tetragonal Sr₃HfTiO₇ (I4mm), biaxial ε∥ = +2%, (110) plane by HSE06 hybrid DFT → calculated bandgap energy 3.3 eV
cubic potassium tantalate by HSE06@PBE → calculated bandgap energy 4.0 eV; vs experimental value: band gap = 3.57 eV (cubic perovskite, electroreflectance)
TiMo2 (I4/mmm) by AM05 → calculated bandgap energy 0.0 eV
monoclinic silicon diselenide (P2₁/c) by HSE06 hybrid DFT → calculated bandgap energy 3.0 eV; vs experimental value: SiSe2 (phase not stated): band gap = 2.4 eV
MgCdSSe (Pmm2) by HSEsol → calculated bandgap energy 2.5 eV
LuYAl2O6 (R32) by HSE06@PBE → calculated bandgap energy 7.2 eV
B20 nickel monosilicide (P2₁3), uniaxial strain ε = +3% along [110] by r2SCAN meta-GGA → calculated bandgap energy 0.0 eV; vs experimental value: unstrained NiSi (Pnma): band gap = 0 eV (metallic, no gap)
triclinic GaAlO₃ (P1), in the InAlO₃ lattice by PBE0@PBE → calculated bandgap energy 4.0 eV; vs experimental value: GaAlO3 (alloy, R-3c): band gap = 6.45 eV (film, XPS energy-loss onset)
hexagonal Ge₃Si₃N₈ (P-6), biaxially strained by +2% in the (0001) plane, cell otherwise fixed by HSE06@PBE → calculated bandgap energy 4.2 eV
Li2LuCl5 (I4/m) by HSE06@PBE → calculated bandgap energy 6.4 eV
cubic lead zirconate by HSEsol → calculated bandgap energy 3.4 eV
KLaTi2O6 (Amm2) by DFT-LDA → calculated bandgap energy 2.1 eV